Comparing methods with experiment: volume

La2Rh3Sn5 (Ibam). Calculations give 22.47 Å³/atom with r2SCAN+rVV10, 23.14 Å³/atom with PBE and 22.76 Å³/atom with r2SCAN. In the lab it is 22.12 Å³/atom (diffraction).

NbSeI (F-43m). Calculations give 27.25 Å³/atom with PET-MAD-S 1.6 (machine-learned potential), 25.36 Å³/atom with PBEsol, 26.25 Å³/atom with rev-vdW-DF2, 26.94 Å³/atom with r2SCAN and 26.22 Å³/atom with optB86b-vdW. In the lab it is 25.95 Å³/atom (diffraction) and 26.11 Å³/atom (diffraction).

antiperovskite Lu3InN. Calculations give 20.56 Å³/atom with PBE, 19.05 Å³/atom with LDA, 20.53 Å³/atom with HSE06, 20.29 Å³/atom with optB88-vdW and 20.52 Å³/atom with PET-OMat-S (machine-learned potential). Experiment gives 20.39 Å³/atom (diffraction).

BiAsO4 (P21/c). Calculations give 13.49 Å³/atom with r2SCAN, 13.38 Å³/atom with PBEsol, 13.68 Å³/atom with HSE06, 14.05 Å³/atom with SevenNet-0 (machine-learned potential) and 13.79 Å³/atom with PBE+D4. Experiment gives 13.35 Å³/atom (diffraction).